Calculated properties

Task: estimate the DFT-PBEsol result for Sr6TaO8 in Fm-3m (-1% biaxial strain in the (001) plane).
Answer: density of states within about 0.4 eV of the Fermi level 0.308 states/eV per atom, energy relative to the unstrained cell 2.016 meV/atom and mean in-plane stress, positive in tension -1.726 GPa

Task: estimate the optB86b-vdW result for ordered Ba₀.₅Sr₀.₅Co₂P₄ in P4/mmm, tetragonal (+1% equibiaxial strain in (001)).
Answer: density of states within about 0.4 eV of the Fermi level 0.579 states/eV per atom and mean in-plane stress, positive in tension 2.011 GPa

Q: What does DFT-r2SCAN give for AuZn5 in P21/m?
A: The density of states within about 0.4 eV of the Fermi level is 0.243 states/eV per atom.

Q: What does GAM give for Zn₂SbTi₃O₈ in R3̄m, rhombohedral (+2% equibiaxial strain in (101̄0))?
A: The density of states within about 0.4 eV of the Fermi level is 0.388 states/eV per atom.

Q: What does DFT-PBEsol give for NiAgCu₁₂Ge₂ in Imm2, orthorhombic (-1.2% equibiaxial strain in (001))?
A: The density of states within about 0.4 eV of the Fermi level is 0.337 states/eV per atom, the energy relative to the unstrained cell is 2.855 meV/atom and the mean in-plane stress, positive in tension is -2.943 GPa.

Task: estimate the DFT-PBEsol result for UPdAs₂ in P4/nmm, tetragonal.
Answer: density of states within about 0.4 eV of the Fermi level 1.455 states/eV per atom and largest spin moment on one atom 1.301 μB
In the lab, it shows an ordered moment of 1.69 μB (for U, 8.7 K, neutron diffraction).

Task: estimate the DFT-PBEsol result for Ni₃AuSn₂ in P6/mmm, hexagonal (P6/mmm ordering, 67% unlike pairs).
Answer: density of states within about 0.4 eV of the Fermi level 0.683 states/eV per atom

Q: What does HISS+SOC give for HfZr₅C₆ in P6/mmm, hexagonal?
A: The density of states within about 0.4 eV of the Fermi level is 0.284 states/eV per atom.

Q: What does DFT-r2SCAN give for NbGe₂ (niobium digermanide) in Pnma, orthorhombic?
A: The density of states within about 0.4 eV of the Fermi level is 0.518 states/eV per atom, the shear modulus (Hill average) is 90.03 GPa, the Young's modulus (Hill average) is 223.3 GPa, the Poisson's ratio (Hill average) is 0.240, the longitudinal speed of sound in a polycrystal is 5.833 km/s and the transverse speed of sound in a polycrystal is 3.410 km/s.

Task: estimate the PBEsol+SOC result for Sc2CrPd9 in P4/mmm.
Answer: density of states within about 0.4 eV of the Fermi level 0.850 states/eV per atom, largest spin moment on one atom 2.671 μB and largest orbital moment on one atom, in size 0.028 μB

Q: What does r²SCAN+rVV10 give for CuSn₄ in P3₁21, trigonal?
A: The density of states within about 0.4 eV of the Fermi level is 0.438 states/eV per atom.

Q: What does TASK give for Pt₂Al in Pmma, orthorhombic (-1.5% equibiaxial strain in (001))?
A: The density of states within about 0.4 eV of the Fermi level is 0.208 states/eV per atom.

Q: What does OFR2 give for hexagonal close-packed lutetium?
A: The density of states within about 0.4 eV of the Fermi level is 1.462 states/eV per atom.

Task: estimate the DFT-HSE06 result for ZrMo₂SnSe₈ in P2/m, monoclinic (4 GPa).
Answer: density of states within about 0.4 eV of the Fermi level 0.199 states/eV per atom

Q: What does WC give for SrLaZn₂Si₂ in Pmma, orthorhombic?
A: The density of states within about 0.4 eV of the Fermi level is 0.512 states/eV per atom.

Q: What does DFT-r2SCAN give for Cr₆FePt₅ in Immm, orthorhombic (at the lattice parameters of Cr₆FeCo₅) (remark: doubtful: a control may not isolate what it is meant to, or may not be quite as described)?
A: The density of states within about 0.4 eV of the Fermi level is 1.008 states/eV per atom, the spin polarisation near the Fermi level is 28.92 % and the largest spin moment on one atom is 1.185 μB.